Simulation summary

PET-OMAD-S+D3(BJ) (machine-learned potential) gives CdZn3Se3Te (space group Pmm2) a cell volume per atom of 24.3 Å³/atom.

r2SCAN predicts that hP12-WB2 (space group P6_3/mmc) ((10-10) biaxial strain, ε = -1.6%) has a calculated electronic band gap of 0.00 eV. In experiments on unstrained WB2 (P63/mmc), the band gap is 0 eV (metallic, no gap).

PET-OMat-S (machine-learned potential) gives La2NiAlO6 (space group P4/mmm) a frequency of the lowest Γ-point optical mode (negative values denote imaginary frequencies) of 73.95 cm^-1.

MACE-MPA-0 (machine-learned potential) gives SrPbZr2O6 (space group Pmm2) a frequency of the lowest Γ-point optical mode (negative values denote imaginary frequencies) of 50.23 cm^-1.

PBEsol predicts that Ti3AlC2 (space group P6_3/mmc) ((0001) biaxial strain, ε = -0.75%) has a cell volume per atom of 12.3 Å³/atom.

PBE gives LaYSc2O6 (space group Pm) (pressure: 1.5 GPa) a unit cell dimension a of 6.111 angstrom, a b of 3.631 angstrom, a cell parameter along the c axis of 6.189 angstrom, a mass per unit volume of 5.016 g/cc, an average nearest-neighbor distance of 2.126 angstrom and a shortest Sc–neighbor distance in the first coordination shell of 1.947 angstrom.

r2SCAN gives ordered Mg0.5Zn0.5O (space group R-3m) (-2.25% uniaxial deformation along [0001]) a frequency of the lowest Γ-point optical mode (negative values denote imaginary frequencies) of 178.3 cm^-1 and a direction-averaged optical dielectric constant of 3.696.

rigid-ion Morse (force field) predicts that brookite TiO2 (space group Pbca) (biaxially strained by +3% in the (100) plane, cell otherwise fixed) has a frequency of the lowest Γ-point optical mode (negative values denote imaginary frequencies) of 136.5 cm^-1.